Computed values

MgZr3O [Pm-3m, cubic] | PBEsol (remark: without LO-TO splitting) | highest Γ-point phonon frequency 483 cm⁻¹
SrCaGe [F-43m, cubic] | PBEsol (remark: without LO-TO splitting) | highest Γ-point phonon frequency 157 cm⁻¹
PbCaF4 [P4/mmm] | PBEsol (remark: without LO-TO splitting) | highest Γ-point phonon frequency 362 cm⁻¹
Sn4PbSe5 [I4/m, tetragonal], at 2 GPa | MACE-MPA-0 (machine-learned potential) (remark: without LO-TO splitting) | highest Γ-point phonon frequency 140 cm⁻¹
Mo2IrNi [P4/mmm, tetragonal] | PBEsol (remark: without LO-TO splitting) | highest Γ-point phonon frequency 222 cm⁻¹
AuCrSe2 [R3m, rhombohedral] | r2SCAN (remark: without LO-TO splitting) | highest Γ-point phonon frequency 285 cm⁻¹
OsPdBi [F-43m] | PBEsol+SOC (remark: without LO-TO splitting) | highest Γ-point phonon frequency 178 cm⁻¹
Ga7NP6 [I-4m2] | PBEsol (remark: without LO-TO splitting) | highest Γ-point phonon frequency 453 cm⁻¹
BaSr2CdTe4 [Cmmm, orthorhombic] | r2SCAN (remark: without LO-TO splitting) | highest Γ-point phonon frequency 144 cm⁻¹
CsScTe2 [R3m, rhombohedral] | r2SCAN (remark: without LO-TO splitting) | highest Γ-point phonon frequency 235 cm⁻¹
ordered Si0.5Ge0.5 [P3m1, trigonal] | r2SCAN (remark: without LO-TO splitting) | highest Γ-point phonon frequency 470 cm⁻¹ [measured: Si0.5Ge0.5 (diamond-type random alloy, Fd-3m): highest zone-centre phonon = 490 cm⁻¹ (film, 300 K, Raman scattering)]
WCu4 [I4/mmm, tetragonal] | PET-MAD-S 1.6 (machine-learned potential) (remark: without LO-TO splitting) | highest Γ-point phonon frequency 240 cm⁻¹